- W2CoB2 in Immm, -0.5% uniaxial strain along [100]: DFT (PBEsol) cell volume per atom 10.1 A^3/atom; vs observed: unstrained W2CoB2 (Immm): volume 10.26 Å³/atom (diffraction)
- spinel germanium(IV) nitride: DFT (PBEsol) cell volume per atom 10.0 A^3/atom